According to PBEsol, YGaN2 in P-4m2 (remark: without LO-TO splitting) has a highest optical phonon frequency at Γ of 602 cm⁻¹.
According to MACE-MPA-0 (machine-learned potential), V2TiSiC4 in P3m1, #156 (uniaxial strain ε = +0.75% along [0001]) has a cell volume per atom of 11.7 Å³ per atom.
At the r²SCAN level, Hg3SeTe2 in I-4m2, #119 (uniaxial strain ε = -1.5% along [100]) shows a lattice parameter c of 19.38 Å, a calculated density of 7.770 g/cc, a mean distance to the closest neighbouring atom of 2.768 Å, a minimum first-shell coordination distance d_min of Te of 2.825 Å, a longest Te–X distance (X = first-shell neighbor) of 2.830 Å and a strain averaged over the two transverse directions of 0.546 %.
According to HISS+SOC, BeSiSb2 in I-42d, #122 has a direction-averaged hole mass mh (harmonic mean) of 0.174 m_e.
According to r2SCAN+D3(BJ), SnS2 in Fd-3m, #227 (+5.4% shear, axes [001] and [110]) has a static εr of 12.5. As measured, unstrained SnS2 (P-3m1) has a static permittivity of 6.2 (along c, infrared reflectivity).
According to PBEsol+SOC, SrCa2LaNi in P4/mmm, #123 (-2.25% equibiaxial strain in (100)) has a calculated energy band gap of 0.00 eV.
At the SevenNet-l3i5 (machine-learned potential) level, CoBiS in Pmn21, #31 (+0.75% equibiaxial strain in (010)) shows a cell volume per atom of 18.7 Å³ per atom.
At the PET-MAD-S 1.6 (machine-learned potential) level, ScPdSn in P63mc, #186 shows a heat of formation of -0.89 eV atom⁻¹.
According to HSE06, Al2AsSb in P-4m2, #115 has a bulk elastic modulus of 65 GPa.
At the PBEsol level, MgAlInS4 in P222, #16 shows a bulk elastic modulus of 42 GPa.
According to HSE06, RbK2NaCl4 in P2/m, #10 has a bulk elastic modulus of 18 GPa.
At the PET-OMat-S (machine-learned potential) level, MnFePt2 in I-4m2 shows a cell volume per atom of 14.4 Å³ per atom.
At the SCAN+rVV10 level, RbVI3 in P63/mmc, #194 (remark: not the ground state) shows a maximum atom-resolved spin moment of 2.651 Bohr magnetons. Measurements on it find an ordered moment of 1.4 μB (for V, extrapolated to 0 K).
According to HSE06+BSE, KLu2F7 in Cmmm, #65 (remark: doubtful) has a binding energy Eb of the lowest-energy direct exciton of 3.686 eV, a lowest bright exciton energy of 5.492 eV and a n at 589 nm including e–h interaction of 1.538.
At the PBEsol level, ZrNiSi4 in R-3m, #166 shows a VRH shear modulus G of 75.70 GPa, an isotropic Young's modulus in the Voigt–Reuss–Hill (VRH) scheme of 192.7 GPa, a C11 of 222.5 GPa, a C12 of 106.1 GPa, a C13 of 80.67 GPa and a C33 of 297.1 GPa.
According to r²SCAN, Ba2CuSi in R3m (remark: doubtful: two programs disagree under PBEsol) has a mean ρ0 × λ over crystal directions of 33.93 10⁻¹⁶ Ω m² and an in-plane ρ0 × λ (⊥ c) of 26.43 10⁻¹⁶ Ω m².
According to rVV10, PNO2F6 in Cmmm, #65 (at p = 1 GPa) (remark: without LO-TO splitting) has a highest optical phonon frequency at Γ of 2324 cm⁻¹.
According to WC, Pd2HgCu3 in P4/mmm, #123 has a heat of formation of -0.13 eV atom⁻¹.
According to GFN1-xTB (tight binding), SnSi7 in I-42m has a cell volume per atom of 22.9 Å³ per atom.
At the PBEsol level, GdSbO4 in P2/c, #13 shows a cell volume per atom of 12.8 Å³ per atom.
At the PBEsol level, Ta2MoCO2 in Pm, #6 (using the Ta2MoCN2 cell parameters) shows a density of states N(E) averaged over approximately EF ± 0.2 eV of 0.593 states/eV per atom, an intraband plasma frequency ωp (isotropic average) of 3.225 eV and a mean ρ0 × λ over crystal directions of 13.71 10⁻¹⁶ Ω m².
According to r2SCAN-L, Ru5Ni in P-6m2, #187 (at p = 10 GPa) has a density of states N(E) averaged over approximately EF ± 0.2 eV of 0.960 states/eV per atom.
According to HSE06, tetragonal WO3 in P4/ncc, #130 has a cell volume per atom of 13.7 Å³ per atom. In experiments on WO3 (P4/ncc), the volume is 13.74 Å³/atom (diffraction).
According to r²SCAN, Sr2Ir3Cu in R-3m, #166 (remark: doubtful) has an ab-plane electron-phonon resistivity at 300 K of 107.6 μΩ cm, a phonon-induced electrical resistivity in the c direction at 300 K of 456.9 μΩ cm, an electron-phonon coupling strength λ of 1.494 and an electron mean free path at 300 K of 1.404 nm.
At the HSE06 level, fluorite-type MgH2 (remark: doubtful: it includes the strain energy of another functional's geometry) shows a total energy with respect to the rutile-type structure of 117.9 meV/atom.
At the vdW-DF3-opt2 level, Ti4C2PSe in P-6m2 shows a heat of formation of -1.16 eV atom⁻¹.
According to r²SCAN, K2AuCuSe2 in C2/m has a lowest zone-center optical phonon frequency (negative if imaginary) of 25.05 cm⁻¹, a mean high-frequency relative permittivity of 4.776 and a n_avg (long-wavelength limit, mean over directions) of 2.185.
According to HSE06, Sr2CdBi2 in Cmc21, #36 (using the Sr2MgBi2 cell parameters) has a calculated energy band gap of 0.44 eV.
At the MN12-L level, Li2LaAlO4 in I-42m, #121 (remark: doubtful) shows a direction-averaged hole mass mh (harmonic mean) of 3.043 m_e.
According to r²SCAN, NaSrAs in F-43m, #216 has a cell volume per atom of 31.1 Å³ per atom. Experiment gives NaSrAs (P-62m) a volume of 27.04 Å³/atom (diffraction).
According to r²SCAN, InCu2Sn4 in R-3m, #166 (using the AgCu2Sn4 cell parameters) has a mean distance to the closest neighbouring atom of 2.694 Å and an avg. NN distance at the In site (8 neighbors) of 2.935 Å.
According to PBEsol, Na3LuCl6 in R3, #146 has a heat of formation of -2.04 eV atom⁻¹.